Calculations on CrC4 [P4/mnc] with PET-OMat-S (machine-learned potential) yield a heat of formation of 0.82 eV per atom.

Calculations on ScAu<sub>2</sub>Zn [Fm-3m] with DFT (PBEsol) yield a heat of formation of -0.63 eV per atom.

Calculations on NaICl<sub>2</sub> [R-3m] with HSE06 hybrid DFT yield a heat of formation of -0.90 eV per atom.

Calculations on ordered Sn<sub>0.25</sub>Ge<sub>0.75</sub>O<sub>2</sub> [Immm] with optB88-vdW yield a heat of formation of -1.83 eV per atom.

With HSE06 hybrid DFT, we obtain for Sr<sub>4</sub>SnAs [Cmcm] a heat of formation of -0.73 eV per atom.

Calculations on CaMgSe2 [R-3m] with PET-OMAD-S (machine-learned potential) yield a heat of formation of -1.65 eV per atom.

Calculations on NaZnSO4F [C2/c] with SevenNet-l3i5 (machine-learned potential) yield a heat of formation of -1.78 eV per atom.

Calculations on AgZnSbO<sub>4</sub> [I-4] with DFT (PBEsol) yield a heat of formation of -0.95 eV per atom.

Experiment gives GeS2 (P21/c) a formation enthalpy of -125 kJ/mol (at 298 K, by fluorine bomb calorimetry). With DFT-LDA, we obtain for GeS<sub>2</sub> [I-42d] (remark: doubtful: it includes the strain energy of another functional's geometry) a heat of formation of -0.40 eV per atom.

With HSE06 hybrid DFT, we obtain for BeCu<sub>2</sub>GeSe<sub>3</sub>S [Cm] a heat of formation of -0.51 eV per atom.

With PET-OMat-S (machine-learned potential), we obtain for Zr<sub>3</sub>RhAl<sub>3</sub>Ge<sub>2</sub> [P-62m] a heat of formation of -0.76 eV per atom.

With WC, we obtain for YCuZn<sub>4</sub> [R3m] a heat of formation of -0.18 eV per atom.

Calculations on WMoTiC3 [P-6] with RPA@r2SCAN yield a heat of formation of -0.11 eV per atom.

Calculations on Pb<sub>3</sub>SnSe<sub>3</sub>Te [R3m] with DFT-LDA (remark: doubtful: it includes the strain energy of another functional's geometry) yield a heat of formation of -0.44 eV per atom.

With PET-OMat-S (machine-learned potential), we obtain for Al<sub>4</sub>GaNPAs<sub>3</sub> [Cm] a heat of formation of -0.48 eV per atom.

Calculations on Cd<sub>5</sub>OSe<sub>4</sub> [I-4m2] with BLYP (remark: doubtful: it includes the strain energy of another functional's geometry) yield a heat of formation of -0.74 eV per atom.

With DFT (PBEsol), we obtain for Au<sub>2</sub>AgZn [C2/m] a heat of formation of -0.13 eV per atom.

With DFT (PBEsol), we obtain for YFeAl<sub>2</sub> [Cmcm] a heat of formation of -0.37 eV per atom.

With r2SCAN meta-GGA, we obtain for Ba<sub>2</sub>BiNbO<sub>6</sub> [C2/m] a heat of formation of -2.75 eV per atom.

Calculations on Si<sub>2</sub>MoWO<sub>10</sub> [P-1] with r2SCAN+D3(BJ) yield a heat of formation of -2.47 eV per atom.

With DFT-LDA, we obtain for Zr3N4 [C2/m] (remark: doubtful: it includes the strain energy of another functional's geometry) a heat of formation of -1.91 eV per atom.

With r2SCAN meta-GGA, we obtain for ordered CoSi<sub>0.5</sub>Ge<sub>1.5</sub> [Pn-3m] a heat of formation of -0.10 eV per atom.

Calculations on Cu<sub>2</sub>InAlS<sub>2</sub>Se<sub>2</sub> [C2] with r2SCAN meta-GGA yield a heat of formation of -0.73 eV per atom.

With r2SCAN meta-GGA, we obtain for FeHfF<sub>6</sub> [R-3m] a heat of formation of -3.38 eV per atom.

Calculations on AgAuCl<sub>4</sub> [C2/c] with SevenNet-0+D3(BJ) (machine-learned potential) yield a heat of formation of -0.48 eV per atom.

With DFT (PBEsol), we obtain for Zr<sub>2</sub>Nb<sub>2</sub>VN<sub>5</sub> [P3m1] a heat of formation of -1.34 eV per atom.

Calculations on RbCsHgTe [F-43m] with r2SCAN meta-GGA yield a heat of formation of -0.91 eV per atom.

With SevenNet-0+D3(BJ) (machine-learned potential), we obtain for CaAgSeCl [R-3m] a heat of formation of -1.50 eV per atom.

With r2SCAN+SOC, we obtain for NbWB [Cmcm] a heat of formation of -0.55 eV per atom.

Measurements on SiO2 (P3221) find a formation enthalpy of -910.86 kJ/mol (trigonal, 298 K). Calculations on alpha-quartz SiO<sub>2</sub> with HSE06 hybrid DFT (remark: doubtful: it includes the strain energy of another functional's geometry) yield a heat of formation of -2.92 eV per atom.

Calculations on tetragonal TaNbCu3Al3 [P4mm] with DFT-LDA yield a heat of formation of -0.06 eV per atom.

With DFT-LDA, we obtain for FrNa<sub>2</sub>AsTe<sub>4</sub> [I-42m] a heat of formation of -0.45 eV per atom.